GaAl2BN4 [#156] by PET-OMAD-S (machine-learned potential) (remark: without LO-TO splitting) -> highest phonon wavenumber at q = 0 (without LO–TO splitting) 1090 cm-1
Ag2HgSnSTe3 [Cm], at 6 GPa by PET-OMat-S (machine-learned potential) (remark: without LO-TO splitting) -> highest phonon wavenumber at q = 0 (without LO–TO splitting) 328 cm-1
CaO [#194], +1.5% biaxial strain in the (0001) plane by r2SCAN (remark: without LO-TO splitting) -> highest phonon wavenumber at q = 0 (without LO–TO splitting) 524 cm-1 [measured: unstrained CaO (Fm-3m): highest zone-centre phonon 311 cm⁻¹]
CdPdNiIn [#216] by SevenNet-l3i5 (machine-learned potential) (remark: without LO-TO splitting) -> highest phonon wavenumber at q = 0 (without LO–TO splitting) 163 cm-1